Calculated properties

1. monoclinic rubidium lanthanum aluminum arsenide RbLaAl₂As₂ in No. 6: PBE+D4 volume 32.6 A^3/atom
2. Ni-diopside (CaNiSi₂O₆): PBE+U volume 11.3 A^3/atom [lab value: volume = 10.88 Å³/atom (diffraction)]
3. B5P3As2 in R3m: PBEsol volume 12.4 A^3/atom
4. Ag5CuSb2 in Pm: PBE+D3(BJ) volume 18.3 A^3/atom
5. trigonal Ag₂PbAsI in No. 156: MACE-MPA-0 (machine-learned potential) volume 29.4 A^3/atom
6. trigonal Sn₂Si₃C₄Ge in No. 156: rev-vdW-DF2 volume 14.6 A^3/atom
7. Ir2Ni2SiGe in P3m1, at 2.5 GPa: MACE-MPA-0 (machine-learned potential) volume 12.7 A^3/atom
8. rutile FeF₂ in No. 136, +1% uniaxial strain along [100]: PET-OMat-S (machine-learned potential) volume 12.8 A^3/atom [lab value: unstrained FeF2 (P42/mnm): volume = 12.16 Å³/atom (diffraction)]
9. rhombohedral lead copper chromium oxide PbCu₃Cr₄O₁₂ in No. 148: PBE+U volume 10.3 A^3/atom
10. VPt2Se6 in C2/m, -4.5% biaxial strain in the (001) plane: PBE+D3(BJ) volume 19.4 A^3/atom
11. rhombohedral yttrium aluminum oxide YAlO₃ in No. 167, +1.5% uniaxial strain along [0001]: PET-OMat-S (machine-learned potential) volume 10.5 A^3/atom [lab value: unstrained YAlO3 (P63/mmc): volume = 12.34 Å³/atom (diffraction)]
12. hexagonal LiAlPBr in No. 186: PET-MAD-S 1.6 (machine-learned potential) volume 24.7 A^3/atom
13. monoclinic bismuth niobium selenide BiNbSe₄ in No. 8: SCAN volume 27.1 A^3/atom
14. orthorhombic strontium manganese tantalum oxide SrMn₂Ta₂O₉ in No. 36: PBE+U volume 13.3 A^3/atom
15. Pt: PBE volume 15.6 A^3/atom [lab value: volume = 15.09 Å³/atom (diffraction)]
16. rhombohedral iridium cobalt silicide IrCo₃Si₄ in No. 146, +2% uniaxial strain along [0001]: rVV10 volume 11.9 A^3/atom
17. α-TiPt: MACE-MPA-0 (machine-learned potential) volume 15.6 A^3/atom [lab value: TiPt (Pm-3m): volume = 16.26 Å³/atom (diffraction)]
18. tetragonal GeSb₂Te₄ in No. 119: LDA volume 30.5 A^3/atom
19. tetragonal Ta-Ni-Al compound TaNiAl₂ in No. 119, -3% uniaxial strain along [001]: MACE-MPA-0 (machine-learned potential) volume 14.6 A^3/atom
20. monoclinic SnSi₅C₆ in No. 8, +0.75% uniaxial strain along [001]: GFN1-xTB (tight binding) volume 11.6 A^3/atom
21. monoclinic gold antimonide AuSb₄ in No. 15: PBEsol volume 26.5 A^3/atom
22. rhombohedral ZnGaPS in No. 160: PBEsol volume 19.7 A^3/atom
23. rhombohedral sodium vanadium selenide NaVSe₂ in No. 166: MACE-MPA-0 (machine-learned potential) volume 21.5 A^3/atom
24. monoclinic magnesium cadmium zinc oxide MgCd₂Zn₃O₆ in No. 8, at 10 GPa: r²SCAN volume 12.4 A^3/atom
25. trigonal hafnium tantalum molybdenum carbide HfTaMoC₃ in No. 164, -1.5% uniaxial strain along [11-20]: PBEsol volume 11.0 A^3/atom
26. monoclinic Nb₂W₂Se₇Te in No. 8: GFN1-xTB (tight binding) volume 18.2 A^3/atom
27. rhombohedral Ga₂TeSe in No. 160: r2SCAN+D3(BJ) volume 27.4 A^3/atom
28. rhombohedral Nb-Mo-Al compound NbMoAl₁₀ in No. 148, -2% uniaxial strain along [0001]: PBEsol volume 15.4 A^3/atom
29. trigonal Be-Ta-Sc-Sn compound Be₂TaScSn₂ in No. 164, at 4 GPa: MACE-MPA-0 (machine-learned potential) volume 16.5 A^3/atom
30. tetragonal barium zirconium titanium oxide Ba₂ZrTiO₆ in No. 123, started as Pmm2: BLYP volume 14.6 A^3/atom
31. trigonal Mg₄SSe₂Te in No. 156: PET-OMAD-S (machine-learned potential) volume 26.8 A^3/atom
32. rhombohedral cobalt nickel silicide Co₃NiSi₄ in No. 146, +2% biaxial strain in the (11-20) plane: LDA volume 10.7 A^3/atom